Calculated properties

| Formula | Symmetry | Case | measured | Method | Remark | Result |
|---|---|---|---|---|---|---|
| Ca₂CuO₈PbSi₂ | #164 | - | - | MVS | - | density of states N(E) averaged over approximately E_F ± 0.4 eV 0.183 states/eV per atom; spin polarization near E_F -99.99 %; maximum spin magnetic moment on a single atom 0.754 μ_B |
| NiS₂ | #166 | - | NiS2 (Pa-3): volume 15.33 Å³/atom (diffraction) | rVV10 | - | volume per atom 18 Å³/atom |
| Cl₄Li₂Mn | #121 | moments aligned ↑↑↓ | - | r2SCAN meta-GGA | - | magnetic moment per atom 0.2 μB/atom |
| MoS₂ | #205 | at 2 gigapascals | - | HSE06 hybrid DFT | doubtful: it includes the strain energy of another functional's geometry | relative enthalpy (1T phase taken as zero) 116.9 meV atom⁻¹ |
| Cs2AgBr7 | I4/mmm | - | - | HSE06 hybrid DFT | doubtful | hole effective mass m_h* harmonically averaged over directions 0.673 m₀ |
| AgCu₃ | #59 | - | - | r2SCAN meta-GGA | - | ρ 9.565 g/cm^3; mean nearest-neighbor separation 2.554 Å; lattice parameter along the a axis 4.274 Å; cell length b 5.261 Å; lattice parameter c 4.610 Å; average nearest-neighbor distance at the 12-coordinate Ag site 2.652 Å |
| Ge₂Hf₃Ni₃Si | #189 | - | - | DFT-LDA | doubtful: it includes the strain energy of another functional's geometry | formation enthalpy -0.8 eV/atom |
| BiS₂Y₂ | #139 | - | - | WC | - | density of states N(E) averaged over approximately E_F ± 0.2 eV 0.439 states/eV per atom |
| LiCuSe | P63/mmc | - | - | DFT (PBEsol) | - | ρ 5.090 g/cm^3; mean nearest-neighbor separation 2.523 Å; lattice parameter along the a axis 4.042 Å; lattice parameter c 6.892 Å; average nearest-neighbor distance at the 12-coordinate Li site 2.901 Å |
| Cu₅Pt | #123 | - | - | r2SCAN+SOC | - | density of states N(E) averaged over approximately E_F ± 0.2 eV 0.353 states/eV per atom |
| CFSr | #12 | -4.5% biaxial (001) strain at constant perpendicular cell length | - | GW (G0W0 from HSE06) | - | computed E_g 6.4 eV |
| ordered Al₀.₇₅Ga₀.₂₅GeSe | #6 | - | - | HSE06+D3 | - | lattice parameter along the a axis 6.682 Å; cell length b 3.856 Å; lattice parameter c 11.51 Å; ρ 4.319 g/cm^3; mean nearest-neighbor separation 2.432 Å |
| AgCoLa₂ | #123 | - | - | MVS | - | density of states N(E) averaged over approximately E_F ± 0.2 eV 1.019 states/eV per atom |
| GaScSi₂ | #164 | - | - | r2SCAN meta-GGA | - | density of states N(E) averaged over approximately E_F ± 0.2 eV 0.279 states/eV per atom |
| Au₄Ti | #62 | +0.75% equibiaxial strain in (001) | - | HSE06 hybrid DFT | - | computed E_g 0.0 eV |
| MoNiV₂ | #123 | at 6 gigapascals | - | DFT (PBEsol) | - | volume per atom 13 Å³/atom |
| ordered Cd₀.₇₅Hg₀.₂₅S | #38 | - | - | DFT (PBEsol) | - | volume per atom 25 Å³/atom |
| FeV₂ | #164 | - | - | SOGGA11 | - | volume per atom 13 Å³/atom |
| C₄MoSiTi₂ | #156 | - | - | r2SCAN meta-GGA | - | formation enthalpy -0.1 eV/atom |
| Al₈Au₂PdY₄Zn | #8 | - | - | r2SCAN meta-GGA | - | density of states N(E) averaged over approximately E_F ± 0.4 eV 0.335 states/eV per atom |
| ordered Hg₀.₂₅Mg₀.₇₅S₀.₇₅Te₀.₂₅ | #160 | - | - | r2SCAN meta-GGA | - | formation enthalpy -1.2 eV/atom |
| CrFe₃Te₄ | #215 | - | - | OFR2 | doubtful | volume per atom 25 Å³/atom |
| ordered Cd₀.₅Hg₀.₅S₀.₂₅Se₀.₇₅ | #156 | - | - | r2SCAN meta-GGA | - | shear modulus (VRH average) 14.10 GPa; modulus of elasticity (Hill average) 38.83 GPa; elastic stiffness constant C11 72.43 GPa; elastic stiffness constant C12 45.96 GPa; elastic stiffness constant C13 37.90 GPa; elastic stiffness constant C33 83.48 GPa |
| ordered Hf₃Al₀.₅Ga₀.₅N | #38 | [001] axis strained uniaxially by +1.6% | - | r2SCAN meta-GGA | - | density of states N(E) averaged over approximately E_F ± 0.2 eV 0.453 states/eV per atom; strain energy 2.315 meV atom⁻¹; longitudinal stress in uniaxial tension (+) or compression (−) 2.852 GPa |
| CF₂In₂ | #164 | - | - | r2SCAN meta-GGA | - | volume per atom 13 Å³/atom |
| O₆Pb₂ScTa | #127 | - | - | HSE06 hybrid DFT | - | volume per atom 13 Å³/atom |
| orthorhombic CaVO3 | Pnma | at 2 GPa | - | DFT (PBEsol) | - | density of states N(E) averaged over approximately E_F ± 0.4 eV 0.364 states/eV per atom; spin polarization near E_F 12.35 %; maximum spin magnetic moment on a single atom 0.181 μ_B |
| AgCo | #166 | opposite spins on successive (10-11) layers | - | DFT (PBEsol) | - | volume per atom 14 Å³/atom |
| N₄NbRuTi₂ | #160 | - | - | DFT (PBEsol) | - | density of states N(E) averaged over approximately E_F ± 0.2 eV 0.322 states/eV per atom |
| Ag₅LaSe₄ | #12 | - | - | PET-OMAD-S (machine-learned potential) | - | lowest optical phonon frequency at Γ (imaginary shown as negative) 14.97 cm^-1 |
| ScPd3B | Pm-3m | - | - | PET-OMat-S (machine-learned potential) | - | volume per atom 15 Å³/atom |
| C₃H₅N₉ | #2 | at 3 gigapascals | - | DFT-LDA | - | electron band mass 1.77 m₀ |